Computed values

Compound & Symmetry & System & measured & Theory & Remark & Result \\
\hline
Cu2SiS2Se & Imm2 & - & - & HSE & - & calculated smallest direct gap 1.349 eV \\
B1 N1 & Fmm2 & 2 GPa & B1 N1 (hexagonal (h-B1 N1), P63/mmc): smallest direct gap 6.4 eV (film, 300 K, photocurrent spectroscopy) & GLLB-SC & - & calculated smallest direct gap 7.159 eV \\
O6 Sc1 Ta1 Zr1 & P42nm & +2.4% biaxial (001) strain at constant perpendicular cell length & - & r²SCAN & - & calculated smallest direct gap 3.789 eV \\
Rb1 Sc1 Te2 & R-3m & -1% [1-100] uniaxial strain & - & mBJ & - & calculated smallest direct gap 1.741 eV \\
zinc blende GaN & F-43m & - & band gap 3.28 eV (zinc blende, direct) & DSH & - & calculated smallest direct gap 3.361 eV \\
ordered Sn0.4Ge0.6S0.4Se0.6 & R3m & -2.25% [0001] uniaxial strain & - & HSEsol & - & calculated smallest direct gap 0.402 eV \\
cotunnite-type PbF2 & - & - & PbF2 (Fm-3m): band gap 5.84 eV (298 K, reflectance) & MN15-L & - & calculated smallest direct gap 4.981 eV \\
Ga1 O4 V1 & P2/c & at the lattice parameters of InVO4 & - & HSE & - & calculated smallest direct gap 2.909 eV \\
rhombohedral GeTe & - & [11-20]–[1-100] shear strain: +5.4% & - & HSEsol & - & calculated smallest direct gap 1.031 eV \\
Mo1 N2 Zn1 & P63/mmc & +1.5% biaxial (10-10) strain at constant perpendicular cell length & - & HSE12s & - & calculated smallest direct gap 2.248 eV \\
O1 S7 Si4 & P1 & at the lattice parameters of Ge4S7O & - & HSE & - & calculated smallest direct gap 4.041 eV \\
Ge3 S5 Se1 & P3m1 & - & - & HSE06+D3(BJ) & - & calculated smallest direct gap 1.408 eV \\
As6 In7 P1 & R3m & 4 GPa & - & WC & doubtful: the gap is so narrow that the bands may be crossed or inverted & calculated smallest direct gap 0.063 eV \\
Al1 As3 Ga2 & P3m1 & - & - & WC & - & calculated smallest direct gap 0.654 eV \\
In1 Nb1 O4 & Pnc2 & - & - & DD-r²SCANH & - & calculated smallest direct gap 5.667 eV \\
Mg2Si2P3Sb & C2 & - & - & GGA-PBEsol & - & calculated smallest direct gap 0.833 eV \\
ordered CuGa0.5Al0.5Se2 & I-4 & - & - & DD-r²SCANH & - & calculated smallest direct gap 1.823 eV \\
Ge1 Hf1 O8 Ti2 & Cmmm & - & - & HSE03 & - & calculated smallest direct gap 3.221 eV \\
Al1 N1 & F-43m & -1% [111] uniaxial strain & Al1 N1 (F-43m): smallest direct gap 5.93 eV (film, spectroscopic ellipsometry) & rMGGAC & - & calculated smallest direct gap 5.261 eV \\
Br4 I2 K2 Te1 & I4/m & - & - & WC & - & calculated smallest direct gap 2.250 eV \\
Al1 As1 In2 P2 & P3m1 & - & - & M06 & - & calculated smallest direct gap 2.081 eV \\
CuIn3P2S2 & P-4m2 & - & - & HSE & - & calculated smallest direct gap 1.078 eV; directional harmonic mean hole mass ⟨1/m_h*⟩⁻¹ 0.385 m₀; arithmetic mean of the Voigt and Reuss shear moduli 30.77 GPa; isotropic Young's modulus in the Voigt–Reuss–Hill (VRH) scheme 80.19 GPa; elastic modulus C11 122.1 GPa; elastic modulus C12 31.68 GPa \\
ordered Ag2ZnSiSe1.5S2.5 & P1 & +4.5% [100] uniaxial strain & - & LDA & - & calculated smallest direct gap 1.115 eV \\
Au1 C2 K1 & P4/mmm & - & - & SCAN & - & calculated smallest direct gap 2.265 eV \\
Al1 O2 Rb1 & I-42d & - & - & HSEsol & - & calculated smallest direct gap 5.664 eV \\
Au2HgCl2Br2 & C2 & - & - & r²SCAN & - & calculated smallest direct gap 2.140 eV \\
Mg4 O1 Sb2 & I4/mmm & at the lattice parameters of Mg4Bi2O & - & r²SCANh & - & calculated smallest direct gap 1.632 eV \\
K6 O2 S1 & P-31m & - & - & DD-r²SCANH+SOC & - & calculated smallest direct gap 3.394 eV \\
ordered In0.75Ga0.25P0.5Sb0.5 & C2 & +1% (100) biaxial strain & - & GW (G0W0@r²SCAN) & - & calculated smallest direct gap 0.717 eV \\
B1 In2 N1 P2 & Cm & -0.75% [001] uniaxial strain & - & HSE & - & calculated smallest direct gap 0.684 eV; ΔE vs. the undeformed cell 0.387 meV atom⁻¹; uniaxial stress (tension positive) -0.971 GPa \\
Sc2MgS4 & R3m & - & Sc2MgS4 (Fd-3m): band gap 3.0 eV (powder, 300 K, optical) & DD-PBE0 & - & calculated smallest direct gap 2.812 eV \\
Ag1 Al1 S2 & R-3m & +1% (0001) biaxial strain & unstrained Ag1 Al1 S2 (chalcopyrite, I-42d): band gap 3.13 eV & WC & - & calculated smallest direct gap 2.065 eV \\